Zr2N [P42/mnm] by r2SCAN → mean atomic volume 16.1 Å3/atom
RbScTe2 [P63/mmc] by BEEF-vdW → mean atomic volume 35.5 Å3/atom
ordered Cd0.375Hg0.25Zn0.375S [P3m1], 1.5 GPa by PET-MAD-S 1.6+D3(BJ) (machine-learned potential) → mean atomic volume 22.4 Å3/atom
ReTi2V9 [Cmmm], (010) biaxial strain, ε = +1% by r2SCAN → mean atomic volume 14.0 Å3/atom
NbGe [P63/mmc] by r2SCAN → mean atomic volume 18.1 Å3/atom
trigonal BaSi2 [P-3m1], uniaxial strain ε = -1.2% along [0001] by PBEsol → mean atomic volume 24.4 Å3/atom; vs experimental value: unstrained BaSi2 (P-3m1): volume = 25.20 Å³/atom (diffraction)
S [P3221], uniaxial strain ε = -0.75% along [0001] by r²SCAN+D3(BJ) → mean atomic volume 23.9 Å3/atom; vs experimental value: unstrained S (Fddd): volume = 25.32 Å³/atom (diffraction)
InCuNiNb [F-43m] by HSE06 → mean atomic volume 14.9 Å3/atom
ZrLaGe [P4/nmm] by PBEsol → mean atomic volume 24.5 Å3/atom
CrB-type TaB by CHGNet 0.3.0 (machine-learned potential) → mean atomic volume 11.4 Å3/atom; vs experimental value: volume = 11.21 Å³/atom (diffraction)
AlPt2ScCa [I-4m2] by PBEsol → mean atomic volume 20.0 Å3/atom
MgGaAlSeS2Te [P1] by PBEsol → mean atomic volume 24.9 Å3/atom